Relaxed structures from a DFT study of Ce on Dy's site in Dy2O3 (Ia-3)

They can include metastable forms and reference structures, such as a clean host or a free molecule. Learned potentials proposed many of the starting structures, and made any amorphous part.

A periodic cell (CeDy31O48, charge +1), relaxed in r2SCAN:
80
Lattice="0 0 -10.5989 0 10.5989 0 10.5989 0 0" pbc="T T T"
Dy 2.663 3.004 -10.591
O 3.798 1.371 -9.561
O 6.792 3.93 -9.556
O 9.116 9.244 -9.56
O 1.496 6.674 -9.549
O 9.558 1.48 -9.247
O 1.038 3.798 -9.23
O 6.34 6.795 -9.23
O 4.242 9.098 -9.228
O 6.672 1.051 -9.104
O 3.921 4.253 -9.111
O 9.224 6.354 -9.103
O 1.353 9.559 -9.12
Dy 5.296 2.654 -8.289
Dy 10.593 7.916 -8.27
Dy 3.005 0.009 -7.937
Dy 8.267 0.003 -7.919
Dy 2.311 5.296 -7.947
Dy 7.602 5.302 -7.945
Dy 0.008 2.663 -7.595
Dy 5.296 7.943 -7.607
O 1.371 1.039 -6.803
O 9.226 4.257 -6.799
O 3.924 6.343 -6.797
O 6.667 9.553 -6.795
O 4.252 1.49 -6.679
O 6.342 3.804 -6.676
O 1.044 6.793 -6.671
O 9.547 9.102 -6.676
O 9.099 1.373 -6.357
O 1.489 3.922 -6.348
O 6.793 6.673 -6.345
O 3.801 9.227 -6.345
Dy 5.299 0 -5.301
Dy 10.597 0 -5.302
Dy 2.652 2.312 -5.305
Dy 7.942 2.994 -5.304
Dy 5.297 5.299 -5.302
Dy 10.597 5.3 -5.302
Dy 2.654 7.605 -5.299
Dy 7.944 8.285 -5.3
O 6.795 1.371 -4.261
O 3.802 3.925 -4.259
O 9.105 6.676 -4.255
O 1.498 9.226 -4.248
O 1.05 1.497 -3.927
O 9.553 3.805 -3.933
O 4.255 6.794 -3.929
O 6.346 9.106 -3.925
O 3.929 1.045 -3.809
O 6.673 4.256 -3.807
O 1.37 6.342 -3.805
O 9.226 9.559 -3.8
Dy 5.302 2.656 -2.998
Dy 10.589 7.934 -3.008
Dy 2.994 5.296 -2.659
Dy 8.286 5.301 -2.655
Dy 2.329 10.595 -2.684
Dy 7.592 10.591 -2.667
Dy 0.001 2.682 -2.333
Dy 5.301 7.945 -2.315
O 9.243 1.04 -1.484
O 1.373 4.244 -1.501
O 6.675 6.346 -1.494
O 3.924 9.547 -1.5
O 6.351 1.499 -1.375
O 4.255 3.802 -1.374
O 9.557 6.802 -1.373
O 1.04 9.117 -1.358
O 9.1 3.925 -1.053
O 1.479 1.353 -1.041
O 3.804 6.668 -1.048
O 6.8 9.228 -1.044
Dy 7.915 2.331 -0.006
Dy -0.001 5.299 -0.003
Dy 5.299 5.299 -0.003
Dy 7.934 7.594 -0.01
Dy 2.681 8.267 -0.001
Dy 5.298 10.597 -0.002
Ce 10.597 10.597 -0.003

A periodic cell (CeDy31O48, charge -1, atomic moments summing to 1.5 μB), relaxed in r2SCAN:
80
Lattice="0 0 -10.5989 0 10.5989 0 10.5989 0 0" pbc="T T T"
Dy 5.28 0.004 -10.596
Dy 0.004 5.281 -10.597
Dy 2.677 8.255 -10.583
O 6.782 3.938 -9.551
O 3.775 1.373 -9.541
O 1.505 6.638 -9.545
O 9.023 9.183 -9.408
O 9.456 1.546 -9.205
O 1.059 3.776 -9.228
O 6.341 6.804 -9.234
O 4.261 9.107 -9.211
O 6.637 1.056 -9.095
O 3.929 4.262 -9.112
O 9.232 6.325 -9.116
O 1.395 9.456 -9.055
Dy 5.285 2.652 -8.288
Dy 10.582 7.921 -8.259
Dy 7.605 5.315 -7.966
Dy 8.254 0.019 -7.922
Dy 2.312 5.286 -7.949
Dy 2.984 10.585 -7.944
Dy 10.584 2.657 -7.616
Dy 5.305 7.948 -7.609
O 1.373 1.06 -6.825
O 9.221 4.272 -6.797
O 3.927 6.34 -6.796
O 6.658 9.555 -6.781
O 4.26 1.489 -6.671
O 6.339 3.805 -6.673
O 1.049 6.783 -6.663
O 9.558 9.102 -6.66
O 9.107 1.389 -6.338
O 1.488 3.931 -6.34
O 6.794 6.67 -6.349
O 3.803 9.222 -6.329
Dy 0.003 0.005 -5.32
Dy 2.652 2.313 -5.315
Dy 7.947 2.992 -5.295
Dy 5.302 5.303 -5.298
Dy 10.596 5.318 -5.288
Dy 2.635 7.606 -5.286
Dy 7.953 8.301 -5.303
Dy 5.312 10.597 -5.283
O 6.803 1.367 -4.26
O 3.804 3.928 -4.261
O 9.089 6.686 -4.253
O 1.483 9.232 -4.276
O 1.056 1.506 -3.963
O 9.554 3.82 -3.941
O 4.251 6.796 -3.93
O 6.348 9.089 -3.916
O 9.215 9.597 -3.892
O 3.938 1.051 -3.817
O 6.67 4.253 -3.806
O 1.366 6.341 -3.796
Dy 5.314 2.636 -2.995
Dy 10.538 8.005 -2.953
Dy 2.991 5.306 -2.653
Dy 2.341 10.584 -2.681
Dy 8.301 5.298 -2.647
Dy 7.647 10.539 -2.596
Dy 0.017 2.678 -2.346
Dy 5.297 7.954 -2.3
O 9.181 1.192 -1.577
O 1.388 4.263 -1.494
O 6.685 6.348 -1.512
O 3.94 9.56 -1.499
O 6.324 1.485 -1.369
O 4.27 3.804 -1.379
O 9.597 6.709 -1.384
O 1.192 9.024 -1.419
O 1.545 1.395 -1.144
O 9.102 3.941 -1.042
O 3.821 6.66 -1.046
O 6.709 9.216 -1.003
Dy 8.004 7.648 -0.062
Ce 10.535 10.535 -0.066
Dy 7.92 2.342 -0.018
Dy 2.655 2.985 -0.016
Dy 5.317 5.313 -0.004

A periodic cell (CeDy31O48, atomic moments summing to 0.9 μB), relaxed in r2SCAN with forces of up to 0.11 eV/Å left:
80
Lattice="0 0 -10.5989 0 10.5989 0 10.5989 0 0" pbc="T T T"
Dy 7.938 7.597 -10.588
Dy 2.677 8.262 -10.589
O 3.787 1.368 -9.557
O 6.781 3.932 -9.555
O 1.497 6.652 -9.553
O 9.044 9.194 -9.478
O 9.475 1.555 -9.196
O 1.043 3.788 -9.233
O 6.335 6.786 -9.223
O 4.273 9.1 -9.225
O 6.651 1.048 -9.103
O 3.924 4.254 -9.109
O 9.221 6.323 -9.102
O 1.404 9.475 -9.047
Dy 5.289 2.647 -8.293
Dy 10.585 7.92 -8.266
Dy 2.307 5.29 -7.954
Dy 8.262 0.013 -7.922
Dy 7.6 5.294 -7.948
Dy 3 10.587 -7.941
Dy 10.586 2.659 -7.6
Dy 5.303 7.945 -7.604
O 1.367 1.044 -6.813
O 9.219 4.262 -6.789
O 3.927 6.338 -6.801
O 6.665 9.551 -6.786
O 4.252 1.492 -6.676
O 6.337 3.799 -6.673
O 1.046 6.783 -6.669
O 9.549 9.1 -6.655
O 9.1 1.377 -6.326
O 1.491 3.925 -6.347
O 6.797 6.67 -6.341
O 3.811 9.22 -6.339
Dy 5.298 -0.001 -5.302
Dy 10.597 0 -5.302
Dy 2.646 2.309 -5.31
Dy 7.945 2.997 -5.296
Dy 5.298 5.299 -5.303
Dy 10.597 5.299 -5.302
Dy 2.652 7.601 -5.307
Dy 7.95 8.29 -5.294
O 6.785 1.378 -4.266
O 3.799 3.929 -4.263
O 9.106 6.674 -4.256
O 1.496 9.222 -4.279
O 1.048 1.498 -3.949
O 9.551 3.816 -3.935
O 4.26 6.798 -3.931
O 6.344 9.106 -3.928
O 3.931 1.047 -3.818
O 6.669 4.261 -3.803
O 1.377 6.336 -3.815
O 9.229 9.554 -3.79
Dy 5.294 2.653 -3
Dy 0.011 7.938 -3.004
Dy 7.596 0.013 -2.663
Dy 2.996 5.305 -2.655
Dy 2.334 10.584 -2.682
Dy 8.29 5.308 -2.65
Dy 0.011 2.678 -2.339
Dy 5.307 7.951 -2.311
O 9.192 1.123 -1.557
O 1.375 4.275 -1.502
O 6.673 6.345 -1.494
O 3.945 9.55 -1.501
O 6.322 1.498 -1.379
O 4.26 3.811 -1.381
O 9.553 6.811 -1.37
O 1.121 9.044 -1.407
O 1.553 1.404 -1.127
O 9.099 3.946 -1.05
O 3.816 6.667 -1.049
O 6.811 9.231 -1.047
Ce -0.001 0 -0.002
Dy 5.298 -0.001 -0.003
Dy 7.918 2.335 -0.016
Dy 2.658 3.001 -0.015
Dy 5.298 5.299 -0.003
Dy 10.598 5.299 -0.003

A periodic cell (CeDy31O48, charge +1), relaxed in r2SCAN:
80
Lattice="0 0 -10.5989 0 10.5989 0 10.5989 0 0" pbc="T T T"
O 6.795 3.93 -9.554
O 1.49 6.68 -9.554
O 9.112 9.225 -9.554
O 3.793 1.361 -9.548
O 9.555 1.495 -9.233
O 1.04 3.808 -9.229
O 6.334 6.804 -9.23
O 4.229 9.129 -9.21
O 6.666 1.047 -9.108
O 3.927 4.248 -9.11
O 9.22 6.342 -9.103
O 1.385 9.561 -9.097
Dy 5.319 2.673 -8.301
Dy 10.579 7.927 -8.287
Ce 2.976 0.001 -7.952
Dy 8.293 0 -7.951
Dy 2.309 5.3 -7.951
Dy 7.607 5.3 -7.951
Dy 10.58 2.672 -7.616
Dy 5.321 7.926 -7.602
O 1.385 1.037 -6.805
O 9.22 4.256 -6.801
O 3.927 6.352 -6.793
O 6.665 9.552 -6.795
O 4.231 1.469 -6.693
O 6.336 3.795 -6.673
O 1.042 6.793 -6.673
O 9.556 9.104 -6.669
O 3.79 9.237 -6.356
O 9.112 1.374 -6.348
O 1.489 3.92 -6.348
O 6.795 6.67 -6.347
Dy 2.643 2.329 -5.272
Dy 7.95 2.992 -5.298
Dy 5.3 5.299 -5.296
Dy 10.593 5.298 -5.298
Dy 2.635 7.592 -5.289
Dy 7.954 8.283 -5.3
Dy 5.326 10.595 -5.273
Dy 10.575 10.594 -5.277
O 6.798 1.368 -4.259
O 3.803 3.927 -4.255
O 9.103 6.672 -4.256
O 1.497 9.23 -4.261
O 1.048 1.502 -3.932
O 9.553 3.802 -3.931
O 4.253 6.794 -3.929
O 6.346 9.102 -3.93
O 3.931 1.048 -3.811
O 6.672 4.253 -3.806
O 1.373 6.342 -3.807
O 9.228 9.554 -3.803
Dy 5.304 2.657 -2.99
Dy -0.001 7.942 -2.992
Dy 2.312 0 -2.652
Dy 7.614 0.001 -2.653
Dy 2.993 5.3 -2.652
Dy 8.29 5.299 -2.651
Dy 10.596 2.658 -2.312
Dy 5.303 7.942 -2.315
O 9.227 1.046 -1.501
O 1.373 4.256 -1.497
O 6.671 6.345 -1.497
O 3.932 9.55 -1.494
O 6.346 1.496 -1.374
O 4.253 3.803 -1.376
O 9.553 6.798 -1.374
O 1.048 9.098 -1.372
O 1.497 1.37 -1.044
O 9.103 3.928 -1.047
O 3.803 6.672 -1.048
O 6.798 9.231 -1.048
Dy 5.324 0.006 -0.029
Dy 10.576 0.006 -0.027
Dy 7.953 2.317 -0.004
Dy 2.635 3.008 -0.014
Dy 5.301 5.298 -0.009
Dy 10.594 5.302 -0.007
Dy 7.95 7.608 -0.005
Dy 2.643 8.27 -0.034

A periodic cell (CeDy31O48, charge -1, atomic moments summing to 1.4 μB), relaxed in r2SCAN with forces of up to 0.14 eV/Å left:
80
Lattice="0 0 -10.5989 0 10.5989 0 10.5989 0 0" pbc="T T T"
Dy 0.015 0.033 -10.587
Dy 2.623 2.962 -10.564
Dy 7.954 7.609 -10.594
O 3.902 1.394 -9.617
O 6.792 3.928 -9.558
O 1.5 6.658 -9.569
O 9.095 9.231 -9.55
O 4.273 9.038 -9.274
O 9.509 1.513 -9.232
O 1.02 3.85 -9.227
O 6.352 6.786 -9.229
O 1.327 9.464 -9.215
O 6.677 1.034 -9.107
O 3.924 4.253 -9.097
O 9.225 6.341 -9.105
Dy 5.305 2.644 -8.296
Dy 0.01 7.955 -8.271
Dy 8.286 0 -7.95
Dy 2.301 5.3 -7.952
Dy 7.609 5.3 -7.952
Ce 2.843 10.596 -7.95
Dy 0.007 2.646 -7.631
Dy 5.304 7.955 -7.607
O 9.224 4.26 -6.797
O 3.924 6.346 -6.806
O 6.676 9.564 -6.797
O 1.327 1.139 -6.689
O 6.353 3.813 -6.674
O 1.02 6.749 -6.676
O 9.51 9.085 -6.671
O 4.271 1.56 -6.629
O 9.096 1.367 -6.351
O 1.5 3.942 -6.334
O 6.793 6.671 -6.346
O 3.906 9.203 -6.284
Dy 5.314 0.021 -5.298
Dy 2.644 2.335 -5.266
Dy 7.956 2.99 -5.309
Dy 5.29 5.307 -5.305
Dy 10.595 5.291 -5.302
Dy 2.621 7.638 -5.341
Dy 7.941 8.29 -5.298
Dy 0.02 10.563 -5.318
O 9.094 6.665 -4.255
O 6.815 1.385 -4.243
O 3.811 3.943 -4.239
O 1.5 9.218 -4.218
O 1.044 1.491 -3.911
O 9.547 3.799 -3.927
O 4.249 6.803 -3.94
O 6.349 9.114 -3.925
O 3.94 1.058 -3.787
O 6.67 4.264 -3.808
O 1.37 6.343 -3.81
O 9.225 9.538 -3.801
Dy 5.306 2.655 -2.981
Dy 0 7.95 -2.99
Dy 2.313 0.001 -2.652
Dy 7.622 0.001 -2.653
Dy 2.988 5.3 -2.652
Dy 8.287 5.299 -2.652
Dy 10.597 2.648 -2.314
Dy 5.304 7.945 -2.325
O 9.224 1.061 -1.503
O 1.369 4.255 -1.497
O 6.669 6.337 -1.497
O 3.939 9.542 -1.515
O 6.348 1.485 -1.38
O 4.25 3.797 -1.365
O 9.546 6.8 -1.376
O 1.043 9.107 -1.392
O 1.498 1.38 -1.082
O 3.811 6.657 -1.064
O 6.815 9.214 -1.064
O 9.094 3.933 -1.047
Dy 7.94 2.309 -0.007
Dy 5.29 5.293 0
Dy 10.595 5.309 -0.002
Dy 2.645 8.265 -0.037
Dy 5.315 10.578 -0.005

A periodic cell (CeDy31O48, atomic moments summing to 0.9 μB), relaxed in r2SCAN with forces of up to 0.16 eV/Å left:
80
Lattice="0 0 -10.5989 0 10.5989 0 10.5989 0 0" pbc="T T T"
O 3.854 1.403 -9.611
O 6.798 3.924 -9.557
O 1.491 6.654 -9.562
O 9.08 9.218 -9.56
O 4.273 9.048 -9.26
O 9.562 1.494 -9.235
O 1.048 3.793 -9.229
O 6.351 6.786 -9.227
O 1.313 9.503 -9.161
O 6.679 1.042 -9.105
O 3.929 4.263 -9.113
O 9.225 6.329 -9.111
Dy 5.305 2.662 -8.299
Dy 10.576 7.931 -8.296
Ce 2.942 -0.001 -7.956
Dy 2.31 5.294 -7.951
Dy 8.297 10.598 -7.952
Dy 7.601 5.303 -7.949
Dy 10.575 2.672 -7.607
Dy 5.312 7.936 -7.598
O 9.222 4.269 -6.791
O 3.927 6.337 -6.797
O 6.677 9.561 -6.797
O 1.315 1.099 -6.746
O 6.351 3.812 -6.678
O 1.047 6.799 -6.679
O 9.56 9.107 -6.669
O 4.274 1.542 -6.637
O 9.08 1.387 -6.346
O 1.485 3.942 -6.34
O 6.801 6.673 -6.34
O 3.859 9.194 -6.289
Dy 5.313 0.007 -5.282
Dy 10.573 0.017 -5.282
Dy 2.643 2.329 -5.284
Dy 7.942 3.006 -5.294
Dy 5.299 5.299 -5.302
Dy 10.595 5.311 -5.299
Dy 2.654 7.599 -5.294
Dy 7.95 8.295 -5.301
O 9.098 6.674 -4.256
O 1.491 9.235 -4.275
O 6.803 1.383 -4.248
O 3.802 3.934 -4.249
O 1.043 1.499 -3.906
O 9.561 3.804 -3.926
O 4.259 6.792 -3.929
O 6.349 9.103 -3.928
O 3.925 1.054 -3.793
O 6.67 4.263 -3.802
O 1.374 6.345 -3.805
O 9.219 9.556 -3.797
Dy 5.303 2.655 -2.99
Dy 10.597 7.949 -3.006
Dy 7.598 0.001 -2.653
Dy 2.997 5.304 -2.654
Dy 8.293 5.299 -2.651
Dy 2.307 10.595 -2.65
Dy 10.596 2.648 -2.298
Dy 5.302 7.947 -2.316
O 9.218 1.042 -1.506
O 1.378 4.252 -1.502
O 6.672 6.342 -1.502
O 3.928 9.547 -1.509
O 6.344 1.494 -1.374
O 4.256 3.811 -1.378
O 9.56 6.796 -1.377
O 1.04 9.099 -1.396
O 3.805 6.665 -1.051
O 6.805 9.219 -1.056
O 1.493 1.363 -1.028
O 9.1 3.925 -1.045
Dy 7.95 2.304 -0.005
Dy 2.656 3 -0.013
Dy 0 5.29 -0.005
Dy 5.304 5.301 -0.007
Dy 7.945 7.595 -0.007
Dy 2.641 8.271 -0.025
Dy 5.312 10.587 -0.014
Dy 10.57 10.582 -0.027

A periodic cell (CeDy31O48, charge -3), relaxed in r2SCAN with forces of up to 0.17 eV/Å left:
80
Lattice="0 0 -10.5989 0 10.5989 0 10.5989 0 0" pbc="T T T"
Dy 10.589 5.345 -10.593
Dy 7.976 7.634 -10.565
Dy 0.079 0.124 -10.52
Dy 2.539 2.911 -10.481
O 3.938 1.397 -9.647
O 6.775 3.933 -9.556
O 1.512 6.679 -9.576
O 9.123 9.258 -9.525
O 4.28 9.043 -9.274
O 1.38 9.466 -9.263
O 9.42 1.543 -9.233
O 0.965 3.939 -9.214
O 6.349 6.794 -9.227
O 6.66 1.032 -9.107
O 3.904 4.248 -9.092
O 9.216 6.35 -9.101
Dy 5.286 2.636 -8.303
Dy 0.083 8.026 -8.218
Ce 2.81 0.001 -7.952
Dy 8.267 0 -7.951
Dy 2.277 5.299 -7.951
Dy 7.618 5.301 -7.951
Dy 0.085 2.571 -7.687
Dy 5.286 7.963 -7.6
O 9.214 4.255 -6.8
O 3.906 6.349 -6.813
O 6.66 9.566 -6.797
O 6.348 3.804 -6.676
O 0.97 6.662 -6.689
O 9.422 9.054 -6.668
O 1.381 1.134 -6.639
O 4.279 1.556 -6.628
O 9.123 1.34 -6.375
O 1.512 3.92 -6.329
O 6.776 6.665 -6.346
O 3.941 9.199 -6.254
Dy 2.543 7.685 -5.417
Dy 0.081 10.473 -5.384
Dy 5.314 0.02 -5.303
Dy 2.649 2.331 -5.258
Dy 7.978 2.965 -5.34
Dy 5.27 5.314 -5.305
Dy 10.588 5.255 -5.312
Dy 7.927 8.273 -5.286
O 9.087 6.646 -4.252
O 6.835 1.379 -4.244
O 3.815 3.945 -4.229
O 1.508 9.199 -4.155
O 1.062 1.486 -3.917
O 9.527 3.783 -3.93
O 4.266 6.804 -3.938
O 6.353 9.127 -3.913
O 3.958 1.06 -3.782
O 6.671 4.263 -3.819
O 1.354 6.332 -3.811
O 9.231 9.503 -3.8
Dy 5.31 2.659 -2.975
Dy 0.006 7.952 -2.965
Dy 2.316 0.001 -2.652
Dy 7.66 0 -2.653
Dy 2.98 5.298 -2.651
Dy 8.277 5.3 -2.652
Dy 0.007 2.648 -2.339
Dy 5.309 7.942 -2.331
O 9.23 1.1 -1.505
O 1.354 4.267 -1.494
O 6.67 6.338 -1.485
O 3.958 9.54 -1.52
O 6.354 1.473 -1.391
O 4.273 3.801 -1.371
O 9.525 6.816 -1.373
O 1.062 9.111 -1.386
O 1.507 1.399 -1.147
O 3.814 6.655 -1.075
O 6.835 9.22 -1.063
O 9.088 3.953 -1.05
Dy 7.927 2.325 -0.017
Dy 5.269 5.284 0.001
Dy 2.649 8.269 -0.047
Dy 5.315 10.579 -0.002

A periodic cell (CeDy31O48, charge -3, atomic moments summing to 1.6 μB), relaxed in r2SCAN with forces of up to 0.12 eV/Å left:
80
Lattice="0 0 -10.5989 0 10.5989 0 10.5989 0 0" pbc="T T T"
Dy 0.001 5.34 -10.597
Dy 7.961 7.633 -10.575
Dy 0.05 0.088 -10.55
Dy 2.574 2.941 -10.517
O 3.95 1.421 -9.689
O 6.782 3.932 -9.556
O 1.516 6.668 -9.565
O 9.109 9.253 -9.541
O 4.283 9.041 -9.283
O 1.333 9.461 -9.257
O 9.457 1.529 -9.228
O 0.973 3.915 -9.213
O 6.353 6.782 -9.232
O 6.664 1.039 -9.101
O 3.909 4.277 -9.128
O 9.224 6.359 -9.099
Dy 5.271 2.659 -8.291
Dy 0.059 7.988 -8.238
Ce 2.845 0.004 -7.956
Dy 7.621 5.299 -7.955
Dy 8.268 10.595 -7.951
Dy 2.301 5.277 -7.932
Dy 0.059 2.6 -7.658
Dy 5.296 7.958 -7.608
O 9.22 4.245 -6.803
O 3.909 6.359 -6.816
O 6.67 9.559 -6.791
O 6.365 3.805 -6.681
O 0.983 6.679 -6.682
O 9.46 9.067 -6.669
O 1.349 1.131 -6.639
O 4.315 1.529 -6.623
O 9.11 1.344 -6.361
O 6.786 6.665 -6.357
O 1.476 3.922 -6.308
O 3.943 9.185 -6.234
Dy 2.573 7.659 -5.387
Dy 5.321 0.013 -5.289
Dy 2.664 2.342 -5.283
Dy 7.967 2.969 -5.325
Dy 5.267 5.301 -5.316
Dy 10.58 5.266 -5.306
Dy 7.929 8.267 -5.288
Dy 0.054 10.513 -5.345
O 6.827 1.382 -4.237
O 3.807 3.941 -4.217
O 9.091 6.654 -4.248
O 1.505 9.204 -4.177
O 1.055 1.487 -3.915
O 9.526 3.789 -3.924
O 4.241 6.803 -3.944
O 6.366 9.12 -3.915
O 3.95 1.061 -3.785
O 6.668 4.255 -3.817
O 1.351 6.333 -3.818
O 9.236 9.516 -3.8
Dy 5.306 2.658 -2.969
Dy 0.006 7.945 -2.966
Dy 2.317 0.007 -2.654
Dy 7.652 0.002 -2.654
Dy 8.264 5.301 -2.653
Dy 2.973 5.306 -2.648
Dy 0.001 2.65 -2.333
Dy 5.306 7.938 -2.344
O 9.232 1.081 -1.498
O 1.356 4.261 -1.497
O 6.668 6.344 -1.492
O 3.948 9.54 -1.522
O 6.365 1.479 -1.389
O 4.254 3.802 -1.37
O 9.524 6.814 -1.372
O 1.043 9.126 -1.389
O 1.5 1.396 -1.121
O 3.817 6.662 -1.073
O 6.829 9.219 -1.073
O 9.093 3.947 -1.046
Dy 7.929 2.326 -0.007
Dy 5.28 5.288 -0.009
Dy 2.641 8.266 -0.045
Dy 5.323 10.581 -0.007

A periodic cell (CeDy31O48, charge -2, atomic moments summing to 1 μB), relaxed in r2SCAN with forces of up to 0.33 eV/Å left:
80
Lattice="0 0 -10.5989 0 10.5989 0 10.5989 0 0" pbc="T T T"
Dy 0.023 0.043 -10.58
Dy 2.608 2.947 -10.551
Dy 7.953 7.618 -10.591
O 3.916 1.394 -9.624
O 6.788 3.927 -9.55
O 1.495 6.663 -9.572
O 9.103 9.236 -9.547
O 4.276 9.043 -9.275
O 9.5 1.516 -9.235
O 1.009 3.867 -9.226
O 6.352 6.782 -9.229
O 1.343 9.469 -9.209
O 6.676 1.036 -9.111
O 3.92 4.25 -9.1
O 9.224 6.346 -9.106
Dy 5.301 2.644 -8.289
Dy 0.013 7.958 -8.263
Ce 2.856 0.01 -7.957
Dy 8.278 0 -7.951
Dy 2.305 5.3 -7.953
Dy 7.618 5.299 -7.952
Dy 0.022 2.634 -7.648
Dy 5.299 7.955 -7.614
O 9.227 4.254 -6.798
O 3.921 6.348 -6.803
O 6.676 9.561 -6.795
O 1.342 1.123 -6.683
O 6.353 3.814 -6.673
O 1.017 6.742 -6.678
O 9.508 9.087 -6.667
O 4.276 1.557 -6.626
O 9.102 1.365 -6.358
O 6.789 6.671 -6.352
O 1.499 3.938 -6.334
O 3.905 9.206 -6.287
Dy 5.312 0.02 -5.3
Dy 2.647 2.343 -5.266
Dy 7.958 2.982 -5.313
Dy 5.29 5.311 -5.302
Dy 10.594 5.286 -5.303
Dy 2.614 7.645 -5.344
Dy 7.939 8.277 -5.295
Dy 0.014 10.563 -5.311
O 9.096 6.661 -4.255
O 6.811 1.384 -4.246
O 3.815 3.944 -4.234
O 1.496 9.217 -4.214
O 1.046 1.487 -3.913
O 9.541 3.799 -3.928
O 4.245 6.803 -3.941
O 6.348 9.12 -3.927
O 3.942 1.06 -3.788
O 6.668 4.26 -3.812
O 1.366 6.341 -3.814
O 9.224 9.53 -3.799
Dy 5.306 2.657 -2.969
Dy 0 7.946 -2.978
Dy 2.32 0 -2.652
Dy 7.63 0.002 -2.655
Dy 8.272 5.3 -2.652
Dy 2.975 5.299 -2.649
Dy 10.597 2.651 -2.323
Dy 5.306 7.943 -2.335
O 9.226 1.065 -1.5
O 1.366 4.254 -1.493
O 6.667 6.34 -1.492
O 3.942 9.54 -1.514
O 6.351 1.478 -1.381
O 4.243 3.795 -1.362
O 9.538 6.801 -1.375
O 1.045 9.111 -1.386
O 1.497 1.381 -1.093
O 3.815 6.657 -1.069
O 6.816 9.216 -1.066
O 9.098 3.938 -1.049
Dy 7.936 2.322 -0.011
Dy 5.289 5.286 -0.002
Dy 10.593 5.315 -0.004
Dy 2.649 8.258 -0.037
Dy 5.318 10.576 -0.005

A periodic cell (CeDy31O48, charge -2, atomic moments summing to 2.1 μB), relaxed in r2SCAN with forces of up to 0.16 eV/Å left:
80
Lattice="0 0 -10.5989 0 10.5989 0 10.5989 0 0" pbc="T T T"
Dy 0.046 0.077 -10.558
Dy 5.278 5.293 -10.595
Dy 10.596 5.329 -10.594
Dy 7.965 7.625 -10.582
Dy 2.585 2.952 -10.534
O 3.932 1.414 -9.669
O 6.785 3.932 -9.559
O 1.51 6.667 -9.573
O 9.1 9.249 -9.539
O 4.293 9.036 -9.284
O 1.336 9.458 -9.252
O 9.469 1.526 -9.229
O 0.991 3.902 -9.223
O 6.353 6.79 -9.226
O 6.669 1.036 -9.109
O 3.914 4.256 -9.092
O 9.223 6.353 -9.098
Dy 5.292 2.639 -8.307
Dy 0.048 7.988 -8.248
Dy 8.271 0.003 -7.952
Dy 2.283 5.3 -7.951
Dy 7.613 5.301 -7.951
Ce 2.858 10.595 -7.945
Dy 0.043 2.616 -7.652
Dy 5.29 7.958 -7.597
O 9.221 4.252 -6.802
O 3.914 6.341 -6.811
O 6.668 9.563 -6.797
O 1.339 1.147 -6.655
O 6.35 3.811 -6.678
O 0.988 6.692 -6.68
O 9.46 9.071 -6.675
O 4.288 1.563 -6.621
O 9.104 1.348 -6.359
O 1.512 3.931 -6.33
O 6.784 6.665 -6.341
O 3.939 9.185 -6.228
Dy 2.583 7.65 -5.373
Dy 0.057 10.514 -5.357
Dy 5.319 0.017 -5.295
Dy 2.644 2.329 -5.262
Dy 7.964 2.975 -5.327
Dy 5.274 5.305 -5.311
Dy 10.593 5.269 -5.304
Dy 7.936 8.283 -5.297
O 9.087 6.656 -4.253
O 6.827 1.383 -4.238
O 3.813 3.943 -4.234
O 1.502 9.202 -4.181
O 1.048 1.48 -3.914
O 9.531 3.79 -3.927
O 4.255 6.802 -3.941
O 6.359 9.114 -3.916
O 3.947 1.06 -3.783
O 6.669 4.267 -3.814
O 1.355 6.335 -3.803
O 9.231 9.524 -3.807
Dy 5.306 2.658 -2.978
Dy 10.597 7.952 -2.974
Dy 2.31 0.001 -2.651
Dy 2.981 5.298 -2.653
Dy 7.646 10.595 -2.652
Dy 8.284 5.297 -2.649
Dy 0.006 2.647 -2.33
Dy 5.302 7.947 -2.327
O 9.23 1.08 -1.503
O 1.355 4.266 -1.5
O 6.668 6.338 -1.494
O 3.946 9.542 -1.518
O 6.36 1.483 -1.39
O 4.258 3.801 -1.368
O 9.533 6.806 -1.374
O 1.05 9.114 -1.391
O 1.502 1.394 -1.117
O 3.812 6.659 -1.071
O 6.822 9.216 -1.067
O 9.094 3.941 -1.048
Dy 7.937 2.314 -0.007
Dy 2.643 8.269 -0.038
Dy 5.314 10.585 -0.007
